With DFT-HSE06, we obtain for LiCa<sub>8</sub>Mn<sub>15</sub>Sb<sub>16</sub> in Cm a calculated band gap of 0.00 eV. With DFT-HSE06, we obtain for Sc2O2(SO3) in P21/c a calculated band gap of 5.92 eV. With DFT-r2SCAN, we obtain for BaAl<sub>2</sub>Te<sub>4</sub> in P4/nbm a calculated band gap of 2.02 eV. With DD-r2SCANH with spin-orbit coupling, we obtain for LiGeAsTe in Pca2<sub>1</sub> a calculated band gap of 1.49 eV. With DFT-r2SCAN, we obtain for Fe<sub>8</sub>Ir in I4/mmm a calculated band gap of 0.00 eV. Calculations on BaPb<sub>4</sub>Zr<sub>2</sub>Ti<sub>3</sub>O<sub>15</sub> in Pm with DFT-HSE06 yield a calculated band gap of 3.56 eV. Calculations on NaNbS6 in Cc with DFT-HSE06 yield a calculated band gap of 2.50 eV. Measurements on MgZn2O3 (alloy, P63mc) find a band gap of 3.99 eV (film, optical transmission). Calculations on MgZn<sub>2</sub>O<sub>3</sub> in Cmc2<sub>1</sub> with HSEsol yield a calculated band gap of 3.38 eV.